At the SevenNet-l3i5 (machine-learned potential) level, CrCa$_{2}$O$_{4}$ in I4/mmm shows a lowest optical phonon at the zone centre (negative if imaginary) of 86.21 cm⁻¹.
According to GW (G0W0 from PBE), Ge2SeS in Pmc21 has a calculated band gap of 1.45 eV. Experiment gives Ge2SeS (alloy, Pnma) a band gap of 1.28 eV (optical absorption).
According to GGA-PBEsol, Zn$_{2}$HgTe$_{3}$ in Imm2 has a lowest optical phonon at the zone centre (negative if imaginary) of 30.91 cm⁻¹, a mean lattice thermal conductivity at 300 K of 3.106 W/(m K) and a mean lattice thermal conductivity at 300 K with a single isotope of each element of 3.139 W/(m K).
According to SOGGA, InAuLaCa in F$\bar{4}$3m has a formation energy of -0.57 eV/atom.
According to GGA-PBEsol, VHfSc$_{2}$O in P4/mmm (remark: not the ground state) has a volume of 16.2 Å³/atom.
According to HSE, Ti$_{3}$Si$_{4}$C$_{7}$ in R3m (+1% biaxial strain in the (10-10) plane) has a volume of 11.6 Å³/atom.
At the BEEF-vdW level, Sn$_{2}$HfS$_{4}$Se$_{2}$ in P$\bar{3}$m1 (remark: without LO-TO splitting) shows a highest zone-center phonon of 320 cm-1.
According to PET-OMat-S+D3(BJ) (machine-learned potential), beta-BeO (+2.4% biaxial strain in the (001) plane) has a volume of 7.5 Å³/atom. Measurements on unstrained BeO (P42/mnm) find a volume of 6.97 Å³/atom (diffraction).
According to r²SCAN, Ba$_{2}$SiO$_{4}$ in I4/mmm has a volume of 14.0 Å³/atom. As measured, Ba2SiO4 (Pnma) has a volume of 15.84 Å³/atom (diffraction).
According to HSE, In$_{2}$ZrY in Fm$\bar{3}$m has a lowest optical phonon at the zone centre (negative if imaginary) of 114.7 cm⁻¹.
At the vdW-DF2 level, CaSrP in P2/m shows a density of states within about 0.4 eV of the Fermi level of 0.537 states/eV per atom and an energy of mixing from Sr2P and Ca2P in the R-3m structure of 1.252 meV/atom.
According to r²SCAN+rVV10, MnCo in R$\bar{3}$m has a density of states within about 0.2 eV of the Fermi level of 1.532 states/eV per atom and a mean Fermi velocity of 2.681 10⁵ m/s.